In2Se5 [C2/m], (20-1) surface by r²SCAN+rVV10 → surface energy 0.16 J/m2
GeIrSe(100) [P2$_1$] by the study of adsorption in HSE06+D4 (starting from r²SCAN+rVV10's structures) → adsorption energy of O by HSE06+D4 1.20 eV, adsorption energy of S by HSE06+D4 -0.85 eV, adsorption energy of O less that of S by HSE06+D4 2.054 eV
LaAlS3 [Pnma], elements: metals by r²SCAN+rVV10 → energy of the cheapest swap of two unlike atoms 4.18 eV
Nb3Ni2Si [Fd-3m], (100) surface, no spin by r2SCAN → surface energy 2.71 J/m2
Al$_2$Sr$_3$O$_6$ [I4/mmm], site: Sr1 by an estimate of Ce³⁺'s light (r²SCAN+U ΔSCF and a learned potential's force constants) → estimated Stokes shift of Ce³⁺ 0.23 eV, estimated width of each of Ce³⁺'s two emission bands at 300 K 213 meV
GdNa$_2$KI$_6$ [C2] by r²SCAN+rVV10 (remark: the magnetic order is undecided) → largest atomic moment 7.01 μB, magnetisation 0.19 T, lead of parallel spins over the best other order 0.0 meV per magnetic atom
CoZrSc$_2$ [Pnma] by PBEsol → magnetic moment 0.00 μB/atom
CuNaTe [P4/nmm] by HSE06 → calculated least direct gap 1.74 eV, calculated band gap with spin-orbit coupling 1.52 eV
orthorhombic perovskite ScSmO$_3$ by derived from HSE06, and from the study of doping limits (r²SCAN, against HSE06's band edges) → span between the two doping limits 4.91 eV
WRh [Pmma], (001) surface by RPBE → adsorption energy of N by RPBE -0.76 eV
Pb$_{15}$AgK$_8$Cs$_8$Cl$_{48}$ [P1] by r²SCAN+rVV10 → density 4.01 g/cm³, energy above competing phases 38 meV/atom, cohesive energy 3.34 eV/atom, states at Fermi level 0.15 per eV per atom
CoCaC$_2$ [Amm2] by r2SCAN → density 4.06 g/cm³, energy above competing phases 57 meV/atom, cohesive energy 5.63 eV/atom, states at Fermi level 0.12 per eV per atom
Ru$_4$MnHf$_5$(105) [P4/mmm] by r2SCAN → surface energy 2.29 J/m2
Mn$_2$MoB$_4$(112) [Immm] by r2SCAN (remark: on (112), next to B, Mn and Mo) → energy of H2's fragments side by side in r2SCAN -0.62 eV
WSi$_{35}$C$_{36}$ [P3m1] by r2SCAN → volume 10.4 Å³/atom
CdMg$_2$SeS$_2$ [Cmc2$_1$] by r2SCAN → electronic permittivity by r2SCAN 4.46
SnBa$_2$Te$_5$ [Pnma] by HSE06 with spin-orbit coupling where it matters, at 300 K → density-of-states mass of the holes in HSE06 1.17 mₑ
monoclinic GaInO$_3$, neutral O monovacancy (VO), oxygen chemical potential at its upper limit by r2SCAN → formation energy 4.30 eV
Ag₂BeGeS₄ [No. 82] by HSE06 → magnetic moment 0.00 μB/atom
Bi$_2$Sr$_3$O [Pbam] by r²SCAN+rVV10 → formation energy -1.63 eV/atom
B20 CoSi(210) [P2$_1$3], spin polarisation off by LDA → surface energy 2.61 J/m2
HgAg$_2$GeTe$_2$S$_2$ [C2] by G0W0 from r²SCAN (with r²SCAN's spin-orbit coupling added) → calculated least direct gap by G0W0 with spin-orbit coupling 0.74 eV, calculated excess of the least direct gap over the band gap by G0W0 with spin-orbit coupling 0.00 eV
Y$_2$S [R$\bar{3}$m] by r2SCAN → magnetic moment 0.00 μB/atom
ordered Cd$_{0.8}$Zn$_{0.2}$S [R3m], Bi substitutional on S (BiS) by r²SCAN, against HSE06's band edges → defect's donor level, below the conduction-band bottom 1.35 eV, defect's acceptor level, above the valence-band top 1.53 eV, defect's deepest level, from the nearer band edge 0.84 eV, peak of the defect's emission 1.13 eV, defect's classical barrier to capture 0.79 eV